First-principles data

crystal; symmetry; theory; remark; calculated band gap [eV]; measured
hexagonal Au₂Al₂Sn; P6₃/mmc, No. 194; r²SCAN; -; 0.00; -
monoclinic Pr₂C₂Te; C2/c, No. 15; HSE; 4f levels left out; 0.00; -
monoclinic Ca₃AuSn₃; C2/m, No. 12; r²SCAN; -; 0.00; -
SnHPO4; P21/c; HSE; -; 4.45; -
rhombohedral BSe (boron monoselenide); R3̄m, No. 166; an optimally tuned hybrid with spin-orbit coupling; -; 2.80; -
trigonal WSeS (tungsten sulfoselenide); P3̄m1, No. 164; optB86b-vdW; -; 0.83; WSeS (P3m1): optical gap 1.9 eV (film, 1 layer, 0 K, photoluminescence)
triclinic Li₇W₅O₁₆; P1̄, No. 2; r²SCAN+U; -; 2.11; -
tetragonal AgBiOSe; P4/nmm, No. 129; r²SCAN+rVV10; -; 0.74; band gap 0.96 eV (powder, optical characterization)
SrTa2O6; Pm-3; HSE; -; 3.58; SrTa2O6 (Pnma): band gap 4.4 eV (powder, diffuse-reflection absorption spectroscopy)
Ca2TaVO6; P21/m; r²SCAN+U; -; 1.35; -
rhombohedral Ag₃BiSe₃; R3c, No. 161; r²SCAN+rVV10; -; 0.64; -
tetragonal ordered CdTe₀.₅Se₀.₅; P4̄m2, No. 115; HSE06+D3; -; 1.42; -
tetragonal Cs₃Ca₂I₂Cl₅; I4/mmm, No. 139; HSE; -; 5.51; -
triclinic Ba₂Zr₃WF₂₀; P1, No. 1; HSE; -; 3.39; -
orthorhombic CaTi₂SnO₆; Amm2, No. 38; G0W0 with spin-orbit coupling; -; 3.59; -
Ag2HgGeSe2S2; Pc; DD-RSH-CAM with spin-orbit coupling; -; 1.52; -
Mg4Ti5SnO16; Cm; DD-r²SCANH with spin-orbit coupling; -; 5.30; -
monoclinic TbCl₂F; C2/c, No. 15; HSE; 4f levels left out; 6.28; -
MgGa2SnN4; I-4; HSE; -; 2.39; -
tetragonal CuCdAlTe₃; I4̄2d, No. 122; HSE; -; 1.89; -
orthorhombic AlSbSe₃; Cmc2₁, No. 36; G0W0 with spin-orbit coupling; -; 2.15; -
rhombohedral ordered Mg₀.₅Zn₀.₅SnS₃O₁₂; R3, No. 146; r²SCANh; -; 4.90; -
rhombohedral Sn₃Se₄; R3̄m, No. 166; HSE; -; 0.00; -
orthorhombic BaLaCuTe₃; Pnma, No. 62; HSE; -; 1.39; -
monoclinic Zr₆Co₂N; C2/m, No. 12; r²SCAN; -; 0.00; -
tetragonal ordered Al₂Ge₀.₁₂₅Si₀.₈₇₅Se; I4̄, No. 82; r²SCANh; -; 1.91; -
YInO3; R-3; HSE; -; 4.61; YInO3 (P63cm): band gap 3.8 eV (powder, diffuse reflectance edge)
SbS2; C2/m; optB86b-vdW; -; 0.98; -
monoclinic Cu₂HgSnTe₂S₂; C2, No. 5; HSE; -; 0.56; -
monoclinic Sr₂GaPbN; P2₁/m, No. 11; HSE; -; 0.00; -
BaCdSbF; P4/nmm; HSE06+D3; -; 0.87; -
trigonal In₂MoO₆; P321, No. 150; r²SCAN; -; 2.42; -